Calculated properties

tetragonal RuCaAsF (P4/nmm, no. 129)
functional: r²SCAN
volume: 17 Å³/atom

monoclinic InNi3Sc4 (C2/m, no. 12)
functional: MACE-MPA-0 (machine-learned potential)
volume: 18 Å³/atom

YPo (Fm-3m)
functional: r2SCAN+SOC
volume: 32 Å³/atom
experiment: volume = 30.53 Å³/atom (diffraction)

monoclinic Cu3Ni8 (C2/m, no. 12)
functional: r²SCAN
volume: 11 Å³/atom

Mg6CrWN8 (Cm)
functional: HSE06
volume: 12 Å³/atom

Y5Ga2Ge2 (Cm)
functional: MACE-MPA-0 (machine-learned potential)
volume: 24 Å³/atom

rhombohedral Ga4CdSb4S (R3m, no. 160)
functional: MACE-MPA-0+D3(BJ) (machine-learned potential)
volume: 28 Å³/atom

tetragonal Pt4Mo (I4/mmm, no. 139)
functional: PBEsol
volume: 15 Å³/atom